monoclinic ZrPtS4 (space group P2/m, #10) (uniaxial [010] strain of +2%, laterally clamped) was studied in DFT-LDA, where its calculated direct gap Eg,dir equals 0.748 eV.

trigonal CuCd2Zn5O8 (space group P3m1, #156) was studied in GGA-PBEsol, where its net spin moment equals 0.03 μB/atom.

trigonal K3NaSe2O6 (space group P-3, #147) was studied in r²SCAN, where its E_f equals -1.62 eV atom⁻¹.

Within GGA-PBE, LaIr2Si2 (space group P4/nmm) (+2% uniaxial strain along [001]) is found to have an atomic volume of 17.9 Å3/atom. In experiments on unstrained LaIr2Si2 (I4/mmm), the volume is 17.18 Å³/atom (diffraction).

tetragonal TaNiAl2 (space group I-4m2, #119) (uniaxial [110] strain of +3%) was studied in PW91, where its average DOS within approximately ±0.2 eV of the Fermi level equals 0.751 states/eV per atom and its Fermi-surface average of vF equals 3.097 10⁵ m/s.

monoclinic Zn2GaAl3O8 (space group Cm, #8) (uniaxial [010] strain of +1%) was studied in GGA-PBEsol, where its strain energy Es equals 0.463 meV per atom and its uniaxial tensile stress (negative in compression) equals 1.626 GPa.

Within r²SCAN, orthorhombic Ag4Bi (space group Ccce, #68) (at 0.5 GPa) is found to have an average DOS within approximately ±0.2 eV of the Fermi level of 0.300 states/eV per atom.

Be2CoO3F (space group R-3c) was studied in r²SCAN, where its largest atomic spin magnetic moment equals 2.950 μ_B.

Within r²SCAN, Mg2HfGeO6 (space group R3) is found to have a conduction-band effective mass of 0.54 m0.

Within MACE-MPA-0 (machine-learned potential), orthorhombic ordered AlP0.25As0.75 (space group Fmm2, #42) is found to have an atomic volume of 22.7 Å3/atom.

rhombohedral PbSi5N8 (space group R-3m, #166) (+4.5% (0001) biaxial strain, out-of-plane dimension fixed) was studied in GGA-PBEsol, where its strain energy Es equals 71.02 meV per atom and its average in-plane stress (tensile positive) equals 24.38 GPa.

Within HSE06@PBE, an ultrathin sheet of Ge2NCl (in-plane εxx = εyy = +1%) is found to have a calculated energy band gap of 1.21 eV.

Within PET-MAD-S 1.6 (machine-learned potential), ScInN2 (space group Pmmn) is found to have an arithmetic mean of the Voigt and Reuss shear moduli of 117.2 GPa, an aggregate Young's modulus Y (VRH) of 292.2 GPa, a νH of 0.247, a longitudinal sound velocity vl (polycrystalline) of 7.304 km/s, a vt (polycrystal) of 4.235 km/s and a ΘD (elastic) of 612.4 K.

Within GFN1-xTB (tight binding), SnSi4C5 (space group R3m) (remark: without LO-TO splitting) is found to have a highest optical phonon frequency at Γ of 876 1/cm.

orthorhombic Cs2PtI3F3 (space group Fmm2, #42) was studied in r2SCAN+D3(BJ)+SOC (remark: doubtful: it includes the strain energy of another functional's geometry), where its E_f equals -1.70 eV atom⁻¹.

weberite-type Y3TaO7 (space group C2221, #20) was studied in GGA-PBEsol, where its lattice parameter a equals 7.465 angstrom, its unit-cell parameter b equals 10.44 angstrom, its cell parameter along the c axis equals 7.398 angstrom, its volumetric mass density equals 6.448 g/cm³, its nearest-neighbor distance averaged over all atoms equals 2.088 angstrom and its shortest Ta nearest-neighbor distance equals 1.928 angstrom. Experimentally, it has a = 7.424, b = 10.476, c = 7.452 Å (diffraction, on the paper's own axes).

Within DFT-LDA, rhombohedral Bi (space group R-3m) is found to have an atomic volume of 33.6 Å3/atom. In the lab, Bi (R-3m) shows a volume of 35.38 Å³/atom (diffraction).

An ultrathin sheet of TiZrPTe2 was studied in DFT-LDA, where its average DOS within approximately ±0.2 eV of the Fermi level equals 0.455 states/eV per atom.

Within PBE+D3(BJ), trigonal SnSSe (space group P3m1, #156) is found to have a calculated direct gap Eg,dir of 0.935 eV.

Within WC, rhombohedral CuFeC2O6 (space group R-3, #148) (-2.25% (0001) biaxial strain) is found to have a net spin moment of 0.50 μB/atom.

orthorhombic GaB3N2P2 (space group Imm2, #44) was studied in MACE-MPA-0+D3(BJ) (machine-learned potential) (remark: doubtful: it relaxed to a cell whose proportions differ from the given one's by over 8%), where its lowest Γ-point phonon frequency excluding acoustic modes (imaginary reported as negative) equals 34.05 1/cm.

Within HSE, CuBr-IV (space group P4/nmm, #129) is found to have a calculated energy band gap of 2.44 eV. Measurements on CuBr (zinc blende, F-43m) find a band gap of 3.07 eV (0 K, direct).

Within GGA-PBEsol, face-centered cubic Co is found to have an average DOS within approximately ±0.2 eV of the Fermi level of 1.144 states/eV per atom, a Fermi-surface average of vF of 3.728 10⁵ m/s, a spin polarization near the Fermi level of -73.68 %, an arithmetic mean of the Voigt and Reuss shear moduli of 117.5 GPa, an aggregate Young's modulus Y (VRH) of 304.2 GPa and an elastic tensor component C11 of 339.6 GPa. Measurements on it find a Young's modulus of 199.7 GPa (β (fcc), 298 K) and a C11 of 225 GPa (298 K). Measurements on Co (P63/mmc) find a shear modulus of 76.3 GPa.

tetragonal GeWO5 (space group I4mm, #107) (at 2 GPa) was studied in GGA-PBE (remark: doubtful), where its harmonic average of the effective mass of holes over crystal directions equals 1.466 m0.